Simulation summary

PBE0 predicts that cubic In2SiF6 (Fm-3m) has a calculated energy gap of 5.60 eV. HSE06 gives Na4Ge2Se5 (P-1) a calculated smallest direct gap of 2.82 eV and a calculated band gap with SOC of 2.68 eV. r2SCAN predicts that rhombohedral Ga3O3(AsO4) (R3m) has a total magnetic moment per atom of 0.00 μB/atom. the RPA on parting layers (on PBEsol's orbitals, with r2SCAN+rVV10's spacing and relaxation) gives rhombohedral Bi2GeS4 (R-3m) an E_exf (RPA) of 18.4 meV/Å². r2SCAN+rVV10 gives orthorhombic zirconium tin oxide (ZrSnO4) (Cmmm) a bulk modulus B0 of 214 GPa. r2SCAN+rVV10 gives La2ZnAs4 (I-4m2) a mean atomic volume of 23.6 Å3/atom. r2SCAN+rVV10 predicts that tetragonal barium bismuth oxide (Ba10Bi4O3) (I4/mmm) has a total magnetic moment per atom of 0.00 μB/atom. r2SCAN predicts that a neutral copper vacancy (V_Cu) in monoclinic Cu2GaGePS3 (Cm) has a vacancy-induced Δμ_tot of 0.00 Bohr magnetons. r2SCAN predicts that trigonal copper cobalt fluoride (Cu2CoF9) (P-3m1) has a mean atomic volume of 13.1 Å3/atom. r2SCAN predicts that B11 TiCu has a total magnetic moment per atom of 0.00 μB/atom. r2SCAN gives the (312) surface of tetragonal CrCo4 intermetallic (I4/m) a WF of 4.24 eV. HSE06, as a correction to r2SCAN+rVV10 gives the (100) surface of GdO(NO2) (Aem2) a HSE06 ionisation potential (IP) of 7.91 eV and an E_vac − E_CBM (HSE06, most stable face) of 3.86 eV. r2SCAN predicts that rhombohedral hafnium zirconium nitride (HfZrN2) (R-3m) has a mean atomic volume of 11.8 Å3/atom. r2SCAN+rVV10 predicts that monoclinic indium gallium telluride (InGa2Te3) (C2/m) has a heat of formation of -0.41 eV/atom. PBEsol predicts that monoclinic iron cobalt silicide (FeCoSi2) (P2_1) has a bulk modulus B0 of 234 GPa. r2SCAN+rVV10 predicts that monoclinic arsenic(III) telluride has a density ρ of 6.04 g/cc, an energy relative to the most stable decomposition products of -7 meV/atom and an atomization energy per atom of 2.73 eV/atom. In experiments on it, the density is 6.25 g/cm³ (monoclinic) and the cohesive energy is 2.64 eV per atom (heats of formation). rev-vdW-DF2 gives SnAsTe3 (R3m) a total magnetic moment per atom of 0.00 μB/atom. r2SCAN predicts that W2B (I4/mcm) has a calculated energy gap of 0.00 eV. When it is measured, the band gap is 0 eV (a metal, no gap). r2SCAN gives monoclinic TaNbO2N2 (P2_1) a mean atomic volume of 10.7 Å3/atom. r2SCAN predicts that tetragonal magnesium zinc nitride (Mg2ZnN2) (I4/mmm) has a mean atomic volume of 11.9 Å3/atom. r2SCAN gives Sr3Ga2O6 (I4/mmm) a shear elastic modulus of 61 GPa and a Young's modulus of 158 GPa. r2SCAN gives a (001)-oriented rock-salt yttrium monoantimonide surface (Fm-3m) a γ_surf of 0.60 J/m^2. r2SCAN predicts that interstitial O in Hf2NbIn (P4/mmm) has a binding energy Eb of one inserted O atom of 5.13 eV, a relaxation volume of one O interstitial of 3.5 Å3 and a change in total magnetic moment of the cell on adding one O atom of 0.00 Bohr magnetons. r2SCANh predicts that rhombohedral thallium praseodymium telluride (TlPrTe2) (R-3m) (remark: 4f levels left out) has a calculated smallest direct gap of 2.05 eV and a calculated band gap with SOC of 1.19 eV. r2SCAN predicts that the (010) surface of Os3PtAl4 (Pmmm) has a γ_surf of 2.51 J/m^2. r2SCAN predicts that rhombohedral CoV16Si7O56 (R-3) has a shear elastic modulus of 49 GPa and a Young's modulus of 114 GPa. r2SCAN gives MnNi4Al3 (R-3m) a bulk modulus B0 of 170 GPa. DD-RSH-CAM, as a correction to r2SCAN predicts that the (001) surface of Ba(SeCN)2 (C2/c) has a depth of the DD-RSH-CAM conduction band minimum below the vacuum level of 1.88 eV and an ionisation potential of the most stable crystal face calculated with DD-RSH-CAM of 7.88 eV. r2SCAN+D4 predicts that rhombohedral SbAsTe3 (R3m) has a calculated energy gap of 0.33 eV. HSE06 predicts that V2Mo2O11 (R-3m) has a calculated energy gap of 1.76 eV. a learned potential, on slabs that it relaxed and DFT didn't predicts that cubic Rh7Ga intermetallic (Fm-3m) (face: (1 0 0)) has a ⟨γ⟩_Wulff (MLIP-relaxed slabs, not DFT-relaxed) of 2.67 J/m^2, a surface area share of the dominant form in the equilibrium morphology (slabs relaxed by ML potential, not DFT) of 55 %, a Wulff shape flatness (MLIP-relaxed slabs, no DFT relaxation) of 1, a Wulff shape elongation (MLIP-relaxed slabs, no DFT relaxation) of 1, a sphericity of the equilibrium crystal shape from slabs relaxed with a machine-learning potential rather than DFT of 0.95 and an area fraction of {100} facets in the Wulff shape (MLIP-relaxed slabs, no DFT relaxation) of 11.6 %. the study of a defect (r2SCAN, against HSE06's band edges, with one trapped carrier's self-interaction removed) gives lutetium on the tantalum site (Lu_Ta) in orthorhombic barium tantalum oxide (BaTa6O16) (Amm2) an E_f(defect) at EF = (EV + EC)/2 for the most favorable chemical potentials of 1.38 eV.